Calculations on a 2D slab of BiSBr (space group No. 11) (5L) with HISS yield a calculated minimum vertical band gap of 2.849 eV and a directional harmonic mean hole mass ⟨1/mh*⟩⁻¹ of 1.292 m_0. In the lab, BiSBr (Pnma) shows a smallest direct gap of 2.03 eV (film, photothermal deflection spectroscopy).
With r2SCAN+D3(BJ), we obtain for the (010) surface of Mg3ZnO4 (space group Cm) (4.9 Å film) a calculated minimum vertical band gap of 3.023 eV.
Calculations on the (10-10) surface of CeSn (space group No. 194) (thickness t = 7.5 Å) with r²SCAN (remark: doubtful: the gap is so narrow that the bands may be crossed or inverted) yield a calculated minimum vertical band gap of 0.059 eV.
Calculations on the (1 0 0) surface of RbCaF3 (space group No. 127) (thickness t = 12.5 Å) with LDA yield a calculated minimum vertical band gap of 6.110 eV. Experimentally, bulk RbCaF3 (Pm-3m) has a band gap of 10.9 eV.
Calculations on HfZrO4 (space group No. 141) with N12 yield a calculated minimum vertical band gap of 3.549 eV.
With r2SCAN+D3(BJ)-ATM, we obtain for the (1 0 0) surface of ZrSnO4 (space group No. 119) (thickness t = 5.9 Å) a calculated minimum vertical band gap of 3.040 eV.
With HSE06+D3, we obtain for a sheet of TaMoReSe6 (space group Cm) (3 layers) a calculated minimum vertical band gap of 1.458 eV.
Calculations on La2SnO5 (space group No. 55) with PBEsol yield a calculated minimum vertical band gap of 2.223 eV.
With HSE06, we obtain for the (0 1 0) surface of La5PAs4 (space group No. 71) (thickness t = 6.1 Å) a calculated minimum vertical band gap of 0.415 eV.
With HISS+SOC, we obtain for a 2D slab of W2Mo3S9Se (space group No. 8) (1 ML) a calculated minimum vertical band gap of 2.005 eV and a directional harmonic mean hole mass ⟨1/mh*⟩⁻¹ of 0.356 m_0.
Calculations on SrCu2Se2 (space group No. 164) with WC yield a calculated minimum vertical band gap of 0.340 eV.
Calculations on the (0 0 1) surface of KHSe3 (space group No. 2) (thickness t = 18.9 Å) with HSEsol yield a calculated minimum vertical band gap of 1.822 eV.
With HISS, we obtain for the (010) surface of lithium azide (LiN3) (space group C2/m) (11.5 Å film) a calculated minimum vertical band gap of 5.676 eV.
Calculations on the (0 0 1) surface of Y2Te3 (space group No. 70) (thickness t = 12.9 Å) with HSE06 yield a calculated minimum vertical band gap of 1.821 eV.
With HSE12, we obtain for the (100) surface of In2AlAs3 (space group C2) (6.3 Å film) a calculated minimum vertical band gap of 1.134 eV.
With HSE06, we obtain for AlSnO3 (space group P-31m) a calculated minimum vertical band gap of 3.468 eV and a directional harmonic mean hole mass ⟨1/mh*⟩⁻¹ of 0.510 m_0.
Calculations on the (10-11) surface of Hf2CN4 (space group No. 164) (thickness t = 11.3 Å) with HSE06 yield a calculated minimum vertical band gap of 3.955 eV.
Calculations on the (1 0 0) surface of In5Cl3I2 (space group No. 12) (thickness t = 6.3 Å) with GW (G0W0@PBEsol) yield a calculated minimum vertical band gap of 3.676 eV.
With PBEsol, we obtain for the (110) surface of Cu2SiO3 (space group Cmc21) (4.7 Å film) a calculated minimum vertical band gap of 1.165 eV.
Calculations on the (11-20) surface of CdGa2HfO6 (space group P-3m1) (3.4 Å film) with HSE06 yield a calculated minimum vertical band gap of 4.144 eV.
Calculations on the (0 0 1) surface of BaSn2O3 (space group No. 74) (thickness t = 10.3 Å) with HSE12 yield a calculated minimum vertical band gap of 2.297 eV.
With HSE06, we obtain for the (11-20) surface of YScCS (space group No. 160) (thickness t = 5.3 Å) a calculated minimum vertical band gap of 1.010 eV.
With rev-vdW-DF2, we obtain for a 2D slab of WMoSSe3 (space group No. 11) (1 ML) a calculated minimum vertical band gap of 1.610 eV.
Calculations on the (1 0 0) surface of Cd2OSe (space group No. 36) (thickness t = 5.6 Å) with HSE06 yield a calculated minimum vertical band gap of 1.751 eV.
Calculations on the (0 1 0) surface of MgZn4O5 (space group No. 71) (thickness t = 8.5 Å) with HISS yield a calculated minimum vertical band gap of 3.733 eV. Measurements on Zn0.8Mg0.2O (alloy, Fm-3m) find a smallest direct gap of 4.73 eV (film, abstract says band gap).
With HSE06, we obtain for the (11-20) surface of Al2B2P3Sb (space group R3m) (9.1 Å film) a calculated minimum vertical band gap of 1.306 eV.
With LDA, we obtain for the (11-20) surface of Cs2SnHgBr6 (space group No. 148) (thickness t = 12.0 Å) a calculated minimum vertical band gap of 1.546 eV.
Calculations on the (110) surface of Cd2SeTe (space group Pmc21) (11.5 Å film) with HSE12s+SOC yield a calculated minimum vertical band gap of 1.889 eV.
With LDA, we obtain for the (11-20) surface of Al5As2Sb3 (space group No. 160) (thickness t = 4.2 Å) a calculated minimum vertical band gap of 1.776 eV.
Calculations on PbSO3 (space group P21/m) with HSE06@PBE yield a calculated minimum vertical band gap of 4.364 eV.
Calculations on the (0 1 0) surface of Tl2Te3 (space group No. 15) (thickness t = 9.7 Å) with r²SCAN yield a calculated minimum vertical band gap of 1.032 eV. Experiment gives bulk Tl2Te3 (C2/c) a band gap of 0.7 eV.
With HSE06, we obtain for AgIn2SbTe2 (space group No. 36) a calculated minimum vertical band gap of 0.525 eV.